Calculated properties

* Ba3CdCo2O6 (Pnma): r2SCAN+U density 6.28 g/cm³, energy above competing phases 30 meV/atom
* Li4Cu2Te3 (P-3m1, #164): r2SCAN+D4 with the gap of HSE06, with independent particles film's extinction coefficient k at 248 nm 1.02, film's refractive index n at 248 nm 2.86
* Sn4As3Se (I4/mmm, #139): r²SCAN density 6.59 g/cm³, energy above competing phases 51 meV/atom, cohesive energy 3.14 eV/atom, states at Fermi level 0.33 per eV per atom
* Hg3As4O8 (P2/c, #13): Meep, on r2SCAN+rVV10 with the gap of HSE06 wire-grid extinction ratio at 193 nm 33.1 dB, wire-grid transmittance at 193 nm 30 %
* Ba2Ni2Cu (R-3m, #166), spin-orbit: if heavy: r2SCAN with the coupling to phonons Sommerfeld coefficient γ in r2SCAN, with any correction for spin-orbit coupling 7.98 mJ/(mol K²)
* K2IrC2 (P-3m1, #164): r²SCAN volume 24.4 Å³/atom
* NaAu3Hf2O6 (C2/m, #12), (11-1) surface plane: r²SCAN surface energy 0.98 J/m2
* ThRu4Sb2As10 (C2/m, #12): r²SCAN net magnetic moment 0.00 μB/atom
* LiVRuSi (P4/nmm, #129): r²SCAN density 5.79 g/cm³, energy above competing phases 153 meV/atom, cohesive energy 4.70 eV/atom, states at Fermi level 0.33 per eV per atom
* Re3Ru2OsB9 (P3m1, #156): r²SCAN formation energy -0.40 eV/atom
* Ga3AlN4 (Pmn21, #31): r²SCAN Fröhlich coupling α of the electrons 0.53, binding of the electrons' large polaron 50.4 meV, mass of the electrons' large polaron 0.255 mₑ, Fröhlich coupling α of the holes 1.29, binding of the holes' large polaron 124.5 meV, mass of the holes' large polaron 2.286 mₑ
* Ag2HgSiTeS3 (Cm, #8), (110) surface plane: r2SCAN+rVV10 surface energy 0.43 J/m2
* Sr2SnO4 (Pbam, #55): HSE computed least direct gap 4.20 eV; vs lab value: Sr2SnO4 (Cmce): optical gap 4.6 eV (roughly, at an unstated temperature, by optical absorption)
* MgSi2B2O8 (Pnma): r²SCAN (remark: without LO-TO splitting) highest zone-center phonon frequency 1280 cm-1
* AgAlGe2P4 (I-42m, #121), temperature: 300: Boltzmann equation in PET-MAD, on a structure that the potential relaxed and DFT didn't mean lattice thermal conductivity at 300 K by the Boltzmann equation in a learned potential 11.38 W/(m K), lattice thermal conductivity in its best direction at 300 K by the Boltzmann equation in a learned potential 12.21 W/(m K), lattice thermal conductivity in its worst direction at 300 K by the Boltzmann equation in a learned potential 9.72 W/(m K), ratio of the best direction's lattice thermal conductivity to the worst's at 300 K by the Boltzmann equation in a learned potential 1.26, mean lattice thermal conductivity with one isotope of each element at 300 K by the Boltzmann equation in a learned potential 11.65 W/(m K), mean width of the phonons, as a share of their frequency, at 300 K by the Boltzmann equation in a learned potential 0.93 %
* In2GaSiSe3 (P-3m1, #164): r2SCAN with independent particles and HSE06's gap, at long wavelengths long-wave birefringence by independent particles 0.140, long-wave refractive index by independent particles 2.85
* Dy6CdTiO12 (Cm, #8): HSE (remark: 4f levels left out) computed least direct gap 4.95 eV, computed band gap with spin-orbit coupling 4.81 eV
* AcSbSe3 (P21/c, #14): r2SCANh static dielectric constant 17.7
* Pb2PoTe (R-3m, #166): HSE computed band gap 0.89 eV
* TlCuO (P212121, #19): r2SCAN+U bulk modulus 16 GPa
* Ni11Ge2O16 (P-1, #2): r2SCAN+U bulk modulus 196 GPa
* Be2SiO4 (R-3, #148): fully quasi-harmonic phonons in HSE06 (with r2SCAN's k-mesh correction) mean linear thermal expansion at 300 K in the full quasi-harmonic approximation by HSE06 3.0 10⁻⁶/K; vs lab value: linear thermal expansion coefficient 6.39 10⁻⁶/K (phenacite)
* CsAgSe (P63/mmc, #194), (11-23) surface plane: r2SCAN+rVV10 surface energy 0.41 J/m2
* ThGe (Cmcm, #63): r²SCAN formation energy -0.80 eV/atom